First-principles data

With the study of a defect (r2SCAN+rVV10, along one configuration coordinate), we obtain for nitrogen substituting for oxygen in Ba5As2O2 (No. 46) a defect's Huang-Rhys factor of 16.2 and a room-temperature width of the acceptor's emission band of 0.38 eV.
With DFT (r2SCAN), we obtain for the (11-21) surface of Ti2Rh3Cu (P-3m1) a surface energy of 2.36 J/m2.
Calculations on La2Ru (No. 166) (spin-unpolarized) with DFT (r2SCAN) yield a volume of 31.2 Å³/atom.
With a fit to the RPA's screening (on r2SCAN's bands), we obtain for TmBiO3 (R3c) an inverse range of the screening of 1.33 Å⁻¹.
With DFT (r2SCAN), we obtain for a (103)-oriented surface of TbRh2Si2 (No. 139) a surface energy of 1.74 J/m2.
Calculations on In24ReAs7Se24 (No. 1) with r2SCAN+rVV10 (remark: the magnetic order is undecided) yield a largest atomic moment of 1.35 μB, a magnetisation of 0.01 T and a lead of parallel spins over the best other order of -1 meV per magnetic atom.
With DFT (PBEsol), we obtain for ZrRuSb (F-43m) a shear modulus of 49 GPa and a Young's modulus of 133 GPa.
Calculations on LaIr5 (No. 191) with DFT (r2SCAN) yield a shear modulus of 86 GPa and a Young's modulus of 231 GPa.
Calculations on La4Bi3Te (No. 166) with r2SCAN+rVV10 yield a shear modulus of 31 GPa and a Young's modulus of 78 GPa.
Calculations on HgZn7P8Se8S16 (No. 5) with r2SCAN+D4 yield a net magnetic moment of 0.00 μB/atom.
With DFT (r2SCAN), we obtain for Hg3O(AsO4) (No. 14) a net magnetic moment of 0.00 μB/atom.
With r2SCAN+rVV10, we obtain for Li3Ba2TaN4 (No. 15) a shear modulus of 36 GPa and a Young's modulus of 91 GPa.
Calculations on chromium substituting for indium in Cu2In2SeS3 (No. 5) with the study of a defect (r2SCAN, against HSE06's band edges) yield a defect's formation energy in mid-gap, under the growth that favours it of 0.92 eV and a defect's formation energy in mid-gap on its cheapest site, under the growth that favours it of 0.92 eV.
With DFT (r2SCAN), we obtain for a (130)-oriented surface of Nb4SiC2 (No. 63) (remark: on (130), next to Nb) a barrier to splitting adsorbed H2O in r2SCAN of 0.42 eV, an energy of H2O's fragments side by side in r2SCAN of -2.13 eV and a transition-state energy for splitting H2O in r2SCAN of -0.339 eV.
With DFT (r2SCAN), we obtain for Zr2CuAl5 (No. 123) a density of 4.76 g/cm³, an energy above competing phases of 22 meV/atom, a cohesive energy of 4.66 eV/atom and a states at Fermi level of 0.26 per eV per atom.
Calculations on La4Zn2O (Fd-3m) with RPBE (remark: +1.02 eV on another face) yield an adsorption energy of C by RPBE of 0.79 eV.
With HSE06 with spin-orbit coupling where it matters, at 300 K, we obtain for CuIn2AsS2 (I-4m2) a density-of-states mass of the holes in HSE06 of 1.23 mₑ.
Calculations on BiZn8Ga15Ge8N32 (No. 82) with r2SCANh yield a volume of 11.5 Å³/atom.
Calculations on Ag3Zn4F12 (No. 204) with r2SCAN+rVV10 yield a volume of 12.7 Å³/atom.
With GW (G₀W₀@r2SCAN), we obtain for monoclinic HfO2 (start: r²SCAN) a calculated band gap of 6.20 eV. Experiment gives it a band gap of 5.9 eV.
Calculations on As2O3 (No. 4) with hybrid DFT (HSE06) yield a calculated band gap of 4.31 eV. When As2O3 (phase not stated) is measured, the band gap is 4.0 eV.
With r2SCAN+rVV10, we obtain for Hg3Te2Se (No. 44) a shear modulus of 13 GPa and a Young's modulus of 36 GPa.
With PBEsol ΔSCF, scaled to measurement, we obtain for Li2BaS2 (P-3m1) an estimated energy of Ce³⁺'s lowest 4f-5d absorption of 2.94 eV.
With r2SCAN+rVV10, we obtain for Y5Ir2Te2 (No. 64) a shear modulus of 31 GPa and a Young's modulus of 81 GPa.
With r2SCAN+rVV10, we obtain for La2SnO (I-42d) a density of 6.29 g/cm³, an energy above competing phases of 201 meV/atom and a cohesive energy of 5.59 eV/atom.
With DFT (r2SCAN), we obtain for U2Pt3Al (P63/mmc) a shear modulus of 78 GPa and a Young's modulus of 200 GPa.
With DFT (r2SCAN), we obtain for TmBi2O4Br (No. 123) (remark: 4f moments left out) a net magnetic moment of 0.00 μB/atom.
Calculations on Ba2GeAs2 (No. 14) with DD-r2SCANH with spin-orbit coupling yield an excess of the least direct gap over the band gap by DD-r2SCANH of 0.24 eV.
With BEEF-vdW, on RPBE's structures, we obtain for a (001)-oriented surface of YMnB (No. 129) an adsorption energy of O by BEEF-vdW of -2.75 eV.
Calculations on Ba2Ga6O11 (No. 58) with a calculation of effective masses (r2SCAN on HSE06's structure, without spin-orbit coupling) (remark: or more) yield a hole mass in the heaviest direction of 50 mₑ.
With DFT (r2SCAN), we obtain for a (-111)-oriented surface of V2Mo13 (No. 2) a surface energy of 3.31 J/m2.
With r2SCAN+rVV10, we obtain for a (100)-oriented surface of Zn2TaN3 (No. 36) an ionization energy of 5.80 eV.